ZrMoS4 (space group No. 187)
functional: AM05
calculated bandgap energy: 0.0 eV

Ta4PtAl11 (space group No. 21)
functional: DFT (PBE)
mean atomic volume: 16 Å3/atom

TaAsO (space group No. 12)
functional: MACE-MPA-0 (machine-learned potential)
remark: without LO-TO splitting
highest-frequency Γ mode without LO–TO splitting: 679 cm-1

SnGe (space group No. 186)
functional: PET-MAD-S 1.6 (machine-learned potential)
ΔE relative to I-4m2: -255.3 meV atom⁻¹

NbNO (space group I41md), +2% uniaxial strain along [110]
functional: HSE06@PBE
calculated bandgap energy: 2.4 eV
expt.: NbNO (P21/c): band gap = 2.1 eV (film)

TaNbV2O10 (space group No. 38), +1% (001) biaxial strain
functional: DFT (PBE)
unit cell dimension a: 7.033 Å
b: 7.060 Å
lattice parameter c: 9.083 Å
density ρ: 3.945 g/cc
mean NN distance: 1.778 Å
shortest O nearest-neighbour distance: 1.711 Å

L12 Ni3Pt (space group Pm-3m)
functional: DFT (r2SCAN)
bulk modulus B0: 226 GPa

pyrite-type tin dioxide (space group No. 205), -2% (111) biaxial strain
functional: DFT (PBEsol)
average electron effective mass: 0.10 m_0
expt.: unstrained SnO2 (P42/mnm): electron mass = 0.3 m_e (density-of-states)

NaLaHf2O6 (space group No. 38)
functional: DFT (PBE)
mean atomic volume: 14 Å3/atom

RuNi3Si4 (space group Pm)
functional: MACE-MPA-0 (machine-learned potential)
remark: without LO-TO splitting
highest-frequency Γ mode without LO–TO splitting: 384 cm-1

MgZnO2 (space group No. 156)
functional: vdW-DF-C09
mean atomic volume: 12 Å3/atom

cubic perovskite RbMgF3 (space group Pm-3m)
functional: HSEsol
calculated bandgap energy: 9.4 eV

CrN (chromium nitride) (space group No. 225), lattice parameters set to NbN values
functional: DFT (PBEsol)
magnetic moment per atom: 1.4 μB per atom

SrCuO2 (space group No. 123), lattice parameters set to CaCuO2 values
functional: DFT (PBE)
D(E) averaged from about 0.2 eV below to about 0.2 eV above EF: 0.181 states/eV per atom
average vF: 6.622 10⁵ m/s
Voigt–Reuss–Hill shear modulus: 92.68 GPa
VRH Young's modulus: 235.7 GPa
single-crystal elastic constant C11: 353.8 GPa
single-crystal elastic constant C12: 150.2 GPa

WSSe, isolated sheet
functional: HSE06@PBE
remark: doubtful
electron affinity: 3.8 eV

AlNbC2 (space group No. 186)
functional: DFT (PBEsol)
lowest zone-center optical phonon frequency (negative if imaginary): 101.5 cm-1

Heusler LiAg2Sn (space group Fm-3m)
functional: DFT (PBE)
single-crystal elastic constant C44: 39.09 GPa
Poisson's ratio from the Hill-averaged bulk and shear moduli: 0.365

TaNbO5 (space group P21/m), +1.2% uniaxial strain along [010]
functional: PBE0@PBE
calculated bandgap energy: 4.3 eV

SmB5P (space group No. 99), +3.6% [001] uniaxial strain, lateral dimensions fixed
functional: DFT (PBE)
D(E) averaged from about 0.2 eV below to about 0.2 eV above EF: 1.142 states/eV per atom
spin polarization around the Fermi energy: 71.13 %
maximum site-projected spin moment: 5.488 Bohr magnetons
ΔE vs. the undeformed cell: 4.431 meV atom⁻¹
axial stress under uniaxial loading (tensile positive): 2.997 GPa

InGaBi2 (space group No. 115)
functional: PBE+SOC
remark: doubtful
D(E) averaged from about 0.2 eV below to about 0.2 eV above EF: 0.124 states/eV per atom

NaVO2 (space group No. 12)
functional: DFT (PBEsol)
density ρ: 4.387 g/cc
mean NN distance: 2.088 Å
unit cell dimension a: 5.070 Å
b: 2.904 Å
lattice parameter c: 5.712 Å
angle between the a and c axes of the conventional cell: 107.5 degrees
expt.: a = 5.222, b = 2.975, c = 5.649 Å (powder, 20 K, diffraction, on the paper's own axes)

rutile (titanium dioxide), +3.6% (001) biaxial strain
functional: HSE03
calculated bandgap energy: 3.1 eV
expt.: unstrained TiO2 (rutile, P42/mnm): band gap = 3.0 eV

Ge3Si2 (space group R3m), -0.8% biaxial strain in the (0001) plane
functional: DFT (PBE)
calculated bandgap energy: 0.4 eV
expt.: Si0.4Ge0.6 (alloy, amorphous): optical gap = 1.53 eV (film, hydrogenated (about 10 at.% H), E04 gap (absorption 10^4 cm-1), photothermal deflection spectroscopy)

SrFeCO2 (space group No. 123), uniaxial [001] strain of +1.5%
functional: DFT (PBE)
D(E) averaged from about 0.2 eV below to about 0.2 eV above EF: 0.354 states/eV per atom
spin polarization around the Fermi energy: 0.42 %
maximum site-projected spin moment: 2.133 Bohr magnetons
ΔE vs. the undeformed cell: 2.438 meV atom⁻¹
axial stress under uniaxial loading (tensile positive): 4.382 GPa